Computed values

PBEsol run on SnGeAs2 (I-42d) finished: average volume per atom = 23.8 Å3/atom
HSE06 run on Ag3VS3Te (R3m) finished: average volume per atom = 28.8 Å3/atom
PBEsol run on cadmium aluminum oxide (Imma), +3% biaxial strain in the (001) plane finished: average volume per atom = 10.9 Å3/atom
r2SCAN run on Sc2PdSb3 (P-4m2) finished: average volume per atom = 22.8 Å3/atom
r²SCAN+D3(BJ) run on C8H6N2O2Te4 (P-1), +1.5% biaxial strain in the (010) plane finished: average volume per atom = 14.9 Å3/atom
r2SCAN run on simple hexagonal elemental silicon finished: average volume per atom = 15.0 Å3/atom; vs measured: Si (Fd-3m): volume = 20.02 Å³/atom (298 K, diffraction)
r2SCAN run on 2H-silver aluminum oxide, +1.2% biaxial strain in the (11-20) plane finished: average volume per atom = 11.2 Å3/atom; vs measured: unstrained AgAlO2 (P63/mmc): volume = 11.09 Å³/atom (diffraction)
PET-OMat-S (machine-learned potential) run on AlScGa4Y2N8 (Amm2) finished: average volume per atom = 13.5 Å3/atom
r²SCAN+D3(BJ) run on VW3Se8 (Pmm2) finished: average volume per atom = 20.3 Å3/atom
r2SCAN run on barium zinc oxide (P3_121), -1% uniaxial strain along [0001] finished: average volume per atom = 16.8 Å3/atom; vs measured: unstrained BaZnO2 (P3121): volume = 16.84 Å³/atom (diffraction)
LDA run on Np-Al compound NpAl3 (Pm-3m), +4.5% uniaxial strain along [110] (remark: not the ground state) finished: average volume per atom = 18.6 Å3/atom
HSE06 run on lithium lanthanum iron oxide (LiLa2FeO6) (R-3), -1% biaxial strain in the (11-20) plane (remark: not the ground state) finished: average volume per atom = 11.0 Å3/atom
PBEsol run on SnB2VO6 (R-3), -1.6% uniaxial strain along [0001] finished: average volume per atom = 10.6 Å3/atom
PET-OMat-S (machine-learned potential) run on Mo-Al compound MoAl8 (I4/mmm) finished: average volume per atom = 16.0 Å3/atom
HSE06 run on NbRb3Se2Te2 (Fmm2) finished: average volume per atom = 41.2 Å3/atom
HSE06 run on samarium tin oxide (SmSnO) (P4/nmm) finished: average volume per atom = 21.5 Å3/atom